DFT results

We ran PET-OMat-S (machine-learned potential) on GaZn2Co2 [P4/mbm] and found that its lowest optical phonon at the zone centre (negative if imaginary) is 92.71 cm⁻¹.
We ran BEEF-vdW on Zn2Ni6Pt [C2/m] and found that its net moment is 0.23 μB per atom.
When Sn4Pb2S3Se3(10-10) [P-3m1] (10.8 Å film) is calculated with BEEF-vdW (remark: doubtful: it includes the strain energy of another functional's geometry), the surface energy is 0.31 J/m².
We ran r²SCAN+rVV10 on Mg substituting for Sr in cubic perovskite SrFeO3 [Pm-3m] (1 in 7) (remark: doubtful: it includes the strain energy of another functional's geometry) and found that its substitution energy is 3.07 eV.
When NiCaAsN [P4/nmm] is calculated with PBEsol+DMFT, the largest lasting moment of a d shell in the paramagnet is 0.033 μB and the largest instantaneous moment of a d shell is 0.796 μB.
When Sn6GaBa2 [Fm-3m] is calculated with hybrid DFT (HSE06) (remark: doubtful: it includes the strain energy of another functional's geometry), the energy of formation is -0.33 eV per atom.
When Al2Co3Si(110) [P4/mmm] (5.9 Å film) is calculated with MACE-MPA-0 (machine-learned potential), the surface energy is 1.74 J/m².
When a Pt dopant on an Ir site in Zn2IrSr [R3m] (1 in 8) is calculated with SevenNet-0 (machine-learned potential), the substitution energy is -1.18 eV.
We ran MACE-MPA-0 (machine-learned potential) on HfO [P-62m] and found that its volume is 12.6 Å³ per atom.
We ran hybrid DFT (HSE06) on a Zr dopant on a Ga site in ZnGaInO4 [R3m] (1 in 4) and found that its theoretical widest gap near the Fermi level is 2.729 eV and its theoretical gap between filled and empty levels is 0.000 eV. In experiments on undoped ZnGaInO4 (R-3m), the band gap is 3.27 eV (powder, optical gap).
We ran optB88-vdW on a nanosheet of SnLu2Cl2 [P-3m1] (2 layers) and found that its density of states within about 0.2 eV of the Fermi level is 0.248 states/eV per atom.
When HgAg2SiSeTe3(010) [Cm] (4.4 Å film) is calculated with DFT (PBEsol), the theoretical band gap is 1.34 eV.